## Ga3NP2 in Imm2
PET-OMat-S (machine-learned potential) results
formation energy per atom: -0.33 eV atom⁻¹

## LiF in Fm-3m, +1% biaxial strain in the (111) plane
SCAN results
remark: doubtful
hole effective mass (harmonic mean over directions): 2.324 m0

## NbFeSb in F-43m
DFT-r2SCAN results
calculated bandgap: 0.75 eV
observed: band gap = 0.51 eV (at an unstated temperature, from high-temperature transport measurements)

## HfSnC2 in P-4m2
DFT-PBEsol results
electron band mass: 0.30 m0

## anti-CdCl2-type Cs2O in R-3m, P = 3 GPa
HSE06@PBE results
calculated minimum vertical band gap: 4.028 eV
observed: Cs2O (R-3m) at ambient pressure: smallest direct gap = 2.2 eV (powder, 4.2 K, optical absorption)

## half-Heusler YPtSb
WC results
calculated minimum vertical band gap: 0.322 eV
observed: band gap = 0.16 eV (high-temperature resistivity)

## CdGeN2 in R-3m
DFT-PBEsol results
θD from elastic constants: 479.7 K

## rocksalt MgS in Fm-3m, P = 10 GPa
DFT-PBEsol results
hole effective mass (harmonic mean over directions): 0.485 m0
Voigt–Reuss–Hill shear modulus: 71.82 GPa
VRH Young's modulus: 179.1 GPa
elastic stiffness c11: 243.0 GPa
elastic stiffness c12: 55.45 GPa